According to rev-vdW-DF2, tetragonal BiSnO2I (No. 107) has an atomic volume of 22.0 Å³ per atom.

According to PBEsol, triclinic Sn2Ti2TeS3Se4 (No. 1) has an atomic volume of 28.0 Å³ per atom.

According to EAM (force field), monoclinic Ti-Al compound Ti5Al2 (No. 12) (remark: doubtful: it relaxed to a cell whose proportions differ from the given one's by over 8%) has an atomic volume of 17.1 Å³ per atom.

At the optB88-vdW level, orthorhombic chromium tungsten silicide CrWSi4 (No. 22) shows an atomic volume of 13.1 Å³ per atom.

At the LDA level, NbRuZn2 (P4/mmm) shows an atomic volume of 14.1 Å³ per atom.

According to MEAM (force field), Cu3Au-type Ni3Mn has an atomic volume of 11.3 Å³ per atom. Experimentally, it has a volume of 11.60 Å³/atom (diffraction).

According to r2SCAN, orthorhombic cesium yttrium lutetium fluoride CsYLuF7 (No. 38) has an atomic volume of 17.3 Å³ per atom.

At the SevenNet-l3i5 (machine-learned potential) level, NiAlGe (F-43m) (+1.6% uniaxial strain along [110]) shows an atomic volume of 15.0 Å³ per atom.

According to PBEsol, tetragonal ordered W1.5Mo1.5Al (No. 115) has an atomic volume of 15.2 Å³ per atom.

According to LDA, monoclinic GaHgCdCsSe4 (No. 5) has an atomic volume of 29.0 Å³ per atom.

At the PBEsol level, Au2In (I4/mmm) shows an atomic volume of 18.8 Å³ per atom.

According to LDA, Cu2ZnI3Cl (Cm) has an atomic volume of 27.2 Å³ per atom.

According to HSE06+D3, RbTaSBr4 (C2) (remark: doubtful: it relaxed to a cell whose proportions differ from the given one's by over 8%) has an atomic volume of 33.7 Å³ per atom.

According to PET-OMat-S (machine-learned potential), monoclinic Co-Ni-Cu compound CoNiCu4 (No. 10) has an atomic volume of 11.4 Å³ per atom.

According to r2SCAN, orthorhombic lanthanum nickel antimonide La2NiSb (No. 38) has an atomic volume of 27.8 Å³ per atom.

At the PBEsol level, orthorhombic NbTi3CN3 (No. 25) shows an atomic volume of 9.8 Å³ per atom.

At the TM level, ScHgZnAl (F-43m) shows an atomic volume of 17.9 Å³ per atom.

At the vdW-DF-cx level, Ba2PtSe (R-3m) shows an atomic volume of 34.0 Å³ per atom.

At the LDA level, YbCo2 (Fd-3m) (+3% biaxial strain in the (001) plane) (remark: doubtful) shows an atomic volume of 13.1 Å³ per atom. As measured, unstrained YbCo2 (Fd-3m) has a volume of 15.04 Å³/atom (diffraction).

According to r2SCAN+SOC, Nb2Ta (C2/m) has an atomic volume of 18.0 Å³ per atom.

According to WC, NaAg2InCl6 (R3) (-1.5% biaxial strain in the (0001) plane) has an atomic volume of 23.4 Å³ per atom.

According to LDA, La2InNiB2N2 (P-4m2) has an atomic volume of 13.9 Å³ per atom.

At the MEAM (force field) level, Pd4Ni (I4/mmm) (-2% uniaxial strain along [110]) shows an atomic volume of 14.0 Å³ per atom.

At the LDA level, half-Heusler TiCoSb (F-43m) shows an atomic volume of 16.0 Å³ per atom.

At the PBEsol level, orthorhombic Li-Ag-Cu compound Li5AgCu4 (No. 65) (-2.25% [100] uniaxial strain) shows an atomic volume of 13.3 Å³ per atom.

According to AM05, TiAl3-type InPd3 (at a pressure of 5 GPa) has an atomic volume of 15.2 Å³ per atom.

At the PBEsol level, tetragonal magnesium zinc beryllium selenide MgZnBe2Se4 (No. 82) shows an atomic volume of 20.3 Å³ per atom.

At the HSE06 level, tetragonal magnesium cadmium zinc telluride Mg2CdZnTe4 (No. 121) shows an atomic volume of 32.9 Å³ per atom.

At the PBEsol+D3(BJ) level, rhombohedral ordered CaS0.5Te0.5 (No. 166) shows an atomic volume of 25.6 Å³ per atom.

According to PBEsol, monoclinic ZnPb3STe2Se (No. 6) (-1.2% [001] uniaxial strain) has an atomic volume of 29.4 Å³ per atom.

At the PBEsol level, tetragonal magnesium cadmium mercury telluride MgCd2HgTe4 (No. 111) (at a pressure of 4 GPa) shows an atomic volume of 31.3 Å³ per atom.

At the PBEsol level, tetragonal AlInCuLiTe4 (No. 82) (+1% [110] uniaxial strain) shows an atomic volume of 29.4 Å³ per atom.